With r2SCAN+rVV10, we obtain for Li3HoP2 (space group P-3m1) a V/N of 15.8 A^3/atom.
Calculations on Sc8C3OS4 (space group R-3m) with DFT (r2SCAN) yield a V/N of 14.9 A^3/atom.
With r2SCAN+D4, we obtain for Sb3AsTe6 (space group P21/m) a V/N of 34.0 A^3/atom.
Calculations on LaPd4In2 (space group I4/mmm) with DFT (r2SCAN) yield a V/N of 19.3 A^3/atom.
With HSE06+D3, we obtain for cerussite (PbCO3) (space group Pnma) a V/N of 13.4 A^3/atom. Experiment gives it a volume of 13.50 Å³/atom (diffraction).
Calculations on MgRu4Si3 (space group Im-3m) with DFT (r2SCAN) yield a V/N of 12.7 A^3/atom.
With DFT (r2SCAN), we obtain for Zr4InN2 (space group P63/mmc) a V/N of 17.1 A^3/atom.
Calculations on CoNi4Be (space group P4/mmm) with OFR2 yield a V/N of 9.8 A^3/atom.
Calculations on Li2SrGeS4 (space group I-42m) with DFT (r2SCAN) yield a V/N of 21.0 A^3/atom. Measurements on Li2SrGeS4 (I-42m) find a volume of 20.73 Å³/atom (293 K, diffraction).
With DFT (r2SCAN), we obtain for HgAl2S4 (space group I-4) a V/N of 22.8 A^3/atom. Experiment gives HgAl2S4 (I-4) a volume of 22.07 Å³/atom (diffraction).
With r2SCAN+rVV10, we obtain for RaSrTi2O6 (space group I4mm) a V/N of 12.7 A^3/atom.
With DFT (r2SCAN), we obtain for Sr2Zn2Al (space group Immm) a V/N of 26.5 A^3/atom.
With r2SCAN+rVV10, we obtain for Sc4In2O9 (space group P-1) a V/N of 11.9 A^3/atom.
With HSE06+D3, we obtain for Zn2GaO2N (space group Cmc21) a V/N of 11.5 A^3/atom.
With r2SCAN+rVV10, we obtain for RhTh3Te2 (space group P4/mmm) a V/N of 26.4 A^3/atom.
With r2SCAN+rVV10, we obtain for MgSc4S7 (space group Cm) a V/N of 19.0 A^3/atom.